Calculated properties

crystal & space group & system & functional & result & expt. \\
\hline
rhombohedral Zr7B10N2 & No. 166 & - & PBEsol, harmonic & lowest optical phonon at Γ (negative if imaginary) by PBEsol 86 cm⁻¹; highest phonon at Γ without the LO shift by PBEsol 779 cm⁻¹; lowest phonon among the waves that double the cell (negative if imaginary) by PBEsol 44 cm⁻¹; most imaginary phonon (negative, or 0 if there is none) by PBEsol 0 cm⁻¹; top of the phonon spectrum by PBEsol 785 cm⁻¹; mean phonon frequency by PBEsol 459 cm⁻¹ & - \\
Zn4Te5 & C2 & - & r2SCAN+rVV10 & calculated band gap 1.30 eV & - \\
tetragonal NbNi6Te2 & No. 107 & - & r²SCAN & share of sunlight that a flat surface absorbs 41 %; plasmonic quality −ε1/ε2 at 350 nm 0.27; reflectance at 350 nm 54 %; transmittance of daylight through a film 10 nm thick 20 %; contrast of the reflectance between polarisations at 350 nm 6 points; ratio of the second-greatest to the greatest of the three principal plasma energies 1 & - \\
PrAlO3 & R-3c & - & r²SCAN & volume 10.7 Å³ per atom & volume = 10.78 Å³/atom (diffraction) \\
rhombohedral InGeS3 & No. 148 & - & r2SCAN+rVV10 & mean electron mass within the layers 0.19 mₑ & - \\
thiogallate-type cadmium thioaluminate & - & - & r²SCAN & formation energy -1.16 eV per atom & - \\
cubic Rb2TlAsF6 & No. 225 & - & the Bethe-Salpeter equation (on r2SCAN's bands) & total oscillator strength of the first bright exciton 2.43 per nm³; binding energy of the lowest singlet exciton by the Bethe-Salpeter equation 0.419 eV; height of the first bright exciton above the lowest singlet 0.000 meV & - \\
LaTh2 & P-3m1 & - & isotropic Eliashberg theory in PBEsol & superconducting temperature by isotropic Eliashberg theory 5.5 K & - \\
tetragonal BaGaAl3 & No. 107 & wavelength: 250, thickness: 10 & GGA-PBEsol & least plasma energy over polarisations 2.57 eV; ratio of the second-greatest to the greatest of the three principal plasma energies 1; reflectance at 250 nm 68 %; plasmonic quality −ε1/ε2 at 250 nm 1.47; lightness L* 84; redness a* -1 & - \\
Ba2TeO4 & Fmm2 & - & r²SCAN & density 5.94 g/cm³; energy above competing phases 150 meV/atom; cohesive energy 4.76 eV/atom & - \\
CrB-type scandium monosilicide & No. 63 & - & r²SCAN & mean absorption of a small sphere in water from 700 to 1350 nm 7.7 μm² per μm³; mean absorption of a small sphere in water from 400 to 700 nm 12.8 μm² per μm³ & - \\
cadmium silicon phosphide chalcopyrite & - & - & r2SCAN+rVV10 & calculated Kane energy of the transition across the least direct gap 0.00 eV & - \\
LiMgCd & Pnma & - & r²SCAN & formation energy -0.17 eV per atom & - \\
rhombohedral Ti2WCo9 & No. 160 & - & r2SCAN, from the Fermi surface & mean plasma frequency 2.73 eV & - \\
NaNb3Au2 & P4/mmm & - & GGA-PBEsol & resistivity at 300 K of a square wire 8 nm wide 37.6 μΩ cm & - \\
cubic La4RuPb12 & No. 229 & spin polarization neglected & r²SCAN & volume 29.4 Å³ per atom & - \\
tetragonal CaInSn2 & No. 123 & wavelength: 633, thickness: 10 & PBEsol, for the best-conducting or the mean polarisation & energy of the lowest plasmon for the best-conducting or the mean polarisation 12.19 eV & - \\
orthorhombic PbLaTe2I & No. 25 & - & HSE06+D3 & formation energy -1.19 eV per atom & - \\
triclinic Ca5P8 & No. 2 & - & r2SCAN+rVV10 & density 2.57 g/cm³; cohesive energy 4.10 eV/atom & - \\
rhombohedral thallium bismuth telluride & No. 166 & - & HSE & calculated least direct gap 0.67 eV & - \\
trigonal Sr2PdC3 & No. 156 & - & a learned potential, harmonic, on a structure that the potential relaxed and DFT didn't & lowest optical phonon at Γ (negative if imaginary) by a learned potential 35 cm⁻¹; highest phonon at Γ without the LO shift by a learned potential 1439 cm⁻¹; lowest phonon among the waves that double the cell (negative if imaginary) by a learned potential 14 cm⁻¹; most imaginary phonon (negative, or 0 if there is none) by a learned potential 0 cm⁻¹; top of the phonon spectrum by a learned potential 1470 cm⁻¹; mean phonon frequency by a learned potential 481 cm⁻¹ & - \\
orthorhombic K2PdAs2 & No. 63 & temperature: 300 & Boltzmann equation in r2SCAN+rVV10 & mean lattice thermal conductivity at 300 K by the Boltzmann equation in r2SCAN 0.93 W/(m K); lattice thermal conductivity in its worst direction at 300 K by the Boltzmann equation in r2SCAN 0.77 W/(m K); ratio of the best direction's lattice thermal conductivity to the worst's at 300 K by the Boltzmann equation in r2SCAN 1.55 & - \\
monoclinic Rb6Cd8O11 & No. 14 & - & HSE & calculated band gap 2.03 eV & - \\
ScGe2 & Cmcm & - & GGA-PBEsol & calculated band gap 0.00 eV & band gap = 0 eV (a metal, no gap) \\
SnPo & Pnma & - & vdW-DF-cx & volume 32.6 Å³ per atom & - \\
tetragonal Li4PdPt3H4 & No. 123 & - & r²SCAN & phonon-limited resistivity at 300 K 3.5 μΩ cm & - \\
monoclinic Cs4AuBi3 & No. 5 & spin polarization neglected & r2SCAN+rVV10 & volume 45.9 Å³ per atom & - \\
Ra2PtGa & R3m & - & r²SCAN & density 7.30 g/cm³; energy above competing phases 32 meV/atom; cohesive energy 3.48 eV/atom; states at Fermi level 0.87 per eV per atom & - \\
trigonal Lu4NH4 & No. 156 & - & r2SCAN+rVV10 & width of the hyperbolic range of photon energy 0.11 eV; chroma C* 9; lightness L* 62; redness a* 7; yellowness b* 6; least plasma energy over polarisations 0.92 eV & - \\
monoclinic MgTa3H4 & No. 12 & - & r²SCAN & formation energy -0.08 eV per atom & - \\
orthorhombic Li5Sn6 & No. 71 & - & r2SCAN+rVV10 & formation energy -0.29 eV per atom & - \\
rhombohedral KSbTe2 & No. 166 & - & DD-r2SCANH with spin-orbit coupling & excess of the least direct gap over the band gap by DD-r2SCANH 0.35 eV & - \\